Computed values

Within r2SCAN, Ca3Cd2 (P4/mbm) is found to have a solar absorptance of a flat surface of 22 %, a plasmonic quality factor −ε$_{1}$/ε$_{2}$ at 633 nm of 2.16, an optical reflectivity at a wavelength of 633 nm of 81 % and a luminous transmittance in daylight (10 nm film) of 54 %.

Sc2Zr2MoTc7 (R3m) was studied in linear response in r²SCAN, where its electron-phonon coupling constant λ equals 1.19.

ordered BaZr$_{0.5}$Ti$_{0.5}$O$_{3}$ (Fm$\bar{3}$m) was studied in HSE06, where its computed bandgap energy equals 3.89 eV. When BaZr0.5Ti0.5O3 (alloy, Pm-3m) is measured, the band gap is 3.3 eV (diffuse reflectance).

Al$_{3}$GeV (R$\bar{3}$m) was studied in r2SCAN, where its average volume per atom equals 18.9 A^3/atom.

Bi$_{2}$OPbS$_{3}$ (P4/nmm) was studied in r²SCAN+rVV10, where its magnetization M equals 0.00 μB per atom.

LiNi$_{2}$O$_{4}$ (P2/m) was studied in r2SCAN, where its E$_{form}$ equals -1.30 eV atom⁻¹.

CsGaTe$_{2}$ (C2/c) was studied in r²SCAN+rVV10, where its E$_{form}$ equals -0.87 eV atom⁻¹.

CCa$_{2}$N$_{3}$Ni (P4/mbm) was studied in r²SCAN+rVV10, where its computed bandgap energy equals 0.00 eV.